Within DFT-HSE06, C4H10N8O8 (space group P21/c) is found to have a theoretical bandgap energy of 4.75 eV.

ErTbTl2Se4 (space group P2/m) was studied in r2SCAN+rVV10, where its NN Er–Se separation equals 2.84 Å, its NN Tb–Se separation equals 2.87 Å and its NN Tl–Se separation equals 3.27 Å.

PaLiK2O4 (space group P2/m) was studied in r2SCAN + SOC, where its VB spin splitting equals 0.00 meV, its valence-band spin-splitting strength αv equals 0.00 eV Å, its spin splitting of the conduction band equals 0.00 meV and its linear spin-splitting coefficient of the conduction band equals 0.00 eV Å.

Within DFT-r2SCAN, ZrAg3F8 (space group Pm-3m) is found to have a theoretical E_CBM − E_VBM in the gapped spin channel of 3.51 eV.

Li2PaPuCl8 (space group P-1) was studied in r2SCAN+U, where its centre of gravity of the occupied Pu 5f states with respect to the Fermi energy equals -1.03 eV, its chlorine 3p occupation number per atom equals 5.4 and its centre of gravity of the occupied Cl 3p states with respect to the Fermi energy equals -5.11 eV.

ZrMnSe3 (space group C2/m) was studied in DFT-HSE06, where its theoretical minimum vertical gap between the valence and conduction bands equals 1.07 eV.

Al2Ag4Y3 (space group C2/m) was studied in DFT-r2SCAN, where its average Bader volume per Y atom equals 16.6 Å3, its average Bader volume per Ag atom equals 27.9 Å3 and its average Bader volume per Al atom equals 17.3 Å3.

Pt6Mg2B (space group Fm-3m) was studied in DFT-r2SCAN, where its shear modulus G equals 63.6 GPa, its elastic modulus equals 173 GPa, its Poisson's ratio equals 0.36, its volumetric mass density equals 15.5 g/cc, its inverse volume compressibility equals 204 GPa and its universal elastic anisotropy index equals 0.00.

C8H6ClN3O2S4 (space group P-1) was studied in r2SCAN+rVV10, where its average Bader volume per C atom equals 9.0 Å3, its average Bader volume per H atom equals 6.3 Å3, its average Bader volume per O atom equals 17.0 Å3, its average Bader volume per N atom equals 17.8 Å3, its average Bader volume per S atom equals 21.0 Å3 and its average Bader volume per Cl atom equals 29.5 Å3.

Sc6GaSe3S2 (space group C2/m) was studied in DFT-r2SCAN, where its real part of the dielectric function at 633 nm equals -1.3 and its imaginary part of the dielectric constant at a wavelength of 633 nm equals 9.0.

Within r2SCAN+rVV10, V2TaTe6 (space group C2/m) is found to have an abs(CQ) for V of 4.93 MHz and a max. NQR freq. (V) of 1.02 MHz.

Cs2H6TeO6Cl2 (space group P21/c) was studied in DFT-r2SCAN, where its electron DOS mass mde equals 0.87 mₑ, its electron effective density of states (Nc) at 300 K equals 2e+19 cm^-3, its gap to the next-higher conduction band equals 0.33 eV, its effective hole mass equals 14 mₑ, its mdh* equals 14 mₑ and its effective DOS Nv (T = 300 K) equals 1.3e+21 cm^-3.

Within DFT-r2SCAN, NiRh2Se4 (space group C2/m) is found to have an unscreened free-carrier plasma energy ħω_p of 1.30 eV, a lowest bare plasma energy over all polarisations of 1.16 eV, a lowest plasmon energy of 21.40 eV, a solar absorptance at zero transmittance of 48 %, a luminous transmittance of a 10 nm thick film of 25 % and a spectral extent of optical hyperbolicity of 0.00 eV.

KSrSmBr6 (space group P-31c) was studied in r2SCAN+rVV10, where its average Bader volume per K atom equals 22.4 Å3, its average Bader volume per Sr atom equals 19.6 Å3, its average Bader volume per Sm atom equals 18.1 Å3 and its average Bader volume per Br atom equals 44.8 Å3.

Within DFT-r2SCAN, Pd9MnTe2 (space group P4/mmm) is found to have a total magnetic moment per atom of 0.39 Bohr magnetons per atom.

MoMgLa2O6 (space group P-1) was studied in r2SCAN+U, where its elastic modulus c24 equals 26.1 GPa, its elastic modulus c25 equals 2.3 GPa, its elastic modulus c26 equals 14.0 GPa, its elastic modulus c34 equals 4.0 GPa, its elastic modulus c35 equals 31.1 GPa and its elastic modulus c36 equals 12.5 GPa.

Ti2Rh3Ir3 (space group Pm) was studied in DFT-r2SCAN, where its V/N equals 14.2 A^3/atom.

Within DFT-r2SCAN, MnVAs (space group Pnma) is found to have a magnetic polarization J of 0.26 T and a spin polarisation at the Fermi level of -96 %.

C3H12F3N (space group Pnma) was studied in DFT-HSE06, where its theoretical bandgap energy equals 9.46 eV.

ErI3O9 (space group P21/c) was studied in DFT-r2SCAN, where its heat of formation equals -1.07 eV/atom. Experimentally, ErI3O9 (phase not stated) has a formation enthalpy of -330 kcal/mol (298 K).

Bi4GaBa2 (space group I4/mmm) was studied in r2SCAN+rVV10, where its resistivity × MFP, worst axis equals 83.9 ×10⁻¹⁶ Ω m².

Within r2SCAN+rVV10, Er2PmTl3Se6 (space group C2/m) is found to have an electron mass parallel to the a-axis of 0.48 mₑ, an electron effective mass along the b axis of 0.59 mₑ and a conduction-band effective mass normal to the (001) plane of 3.2 mₑ.

Within DFT-r2SCAN, Rh4Sr2Ge3Sb (space group P-4m2) is found to have a NN Rh–Ge separation of 2.51 Å, a NN Rh–Sb separation of 2.58 Å and a NN Sr–Rh separation of 3.32 Å.

SnBa4P4 (space group P42/nmc) was studied in r2SCAN+rVV10, where its electron DOS mass mde equals 1.3 mₑ, its electron effective density of states (Nc) at 300 K equals 3.6e+19 cm^-3, its gap to the next-higher conduction band equals 0.48 eV, its effective hole mass equals 1.2 mₑ, its mdh* equals 2.1 mₑ and its effective DOS Nv (T = 300 K) equals 7.5e+19 cm^-3.

Within DFT-r2SCAN, Sn2GaGe (space group I-42d) is found to have a heat of formation of 0.10 eV/atom.

Within DFT-r2SCAN, Mg6Ga5N (space group R-3c) is found to have an interband part of Im ε(ω) at a photon energy of 3 eV of 21 and an interband part of Im ε(ω) at a photon energy of 5 eV of 5.2.

Within DFT-r2SCAN, Ba8Sr2In (space group P-1) is found to have a barium 5p occupation number per atom of 6.0, a centre of gravity of the occupied Ba 5p states with respect to the Fermi energy of -14.66 eV, an indium 5s occupation number per atom of 1.7, a centre of gravity of the occupied In 5s states with respect to the Fermi energy of -4.91 eV, an indium 5p occupation number per atom of 3.5 and a centre of gravity of the occupied In 5p states with respect to the Fermi energy of -0.81 eV.

Sn2InPt3Ce3 (space group Amm2) was studied in DFT-r2SCAN, where its V/N equals 23.1 A^3/atom.

Within DFT-r2SCAN, NiZrGe (space group Pnma) is found to have an abs(CQ) for Ni of 7.69 MHz, a max. NQR freq. (Ni) of 4.38 MHz, a principal component of the electric field gradient at the germanium site of 6.27 ×10²¹ V/m², a Ge quadrupolar asymmetry parameter ηQ of 0.06, an abs(CQ) for Ge of 29.7 MHz and a max. NQR freq. (Ge) of 4.96 MHz.

Rh4Fe3Sc (space group P4/mmm) was studied in DFT-r2SCAN, where its intraband plasma frequency equals 3.76 eV, its rms band velocity at the Fermi level equals 3.36 ×10⁵ m/s, its ρ0λ product equals 15.5 ×10⁻¹⁶ Ω m², its min. plasma freq. equals 3.25 eV, its maximum plasma frequency equals 3.99 eV and its product of resistivity and electron mean free path along the most favourable axis equals 15.4 ×10⁻¹⁶ Ω m².

CoSb2O3Br2 (space group P-1) was studied in r2SCAN+U+rVV10, where its AFM–PM transition temperature TN equals 5.6 K, its mean-field transition temperature TMF equals 17 K, its Curie-Weiss temperature θCW equals -17 K, its magnon energy bandwidth equals 2.9 meV and its maximum spin-wave velocity equals 2.1 km s⁻¹. Measurements on CoSb2O3Br2 (P-1) find a Néel temperature of 9 K (roughly).

Within DFT-r2SCAN, Ca4Pt3Cu (space group Pmm2) is found to have a V/N of 23.0 A^3/atom.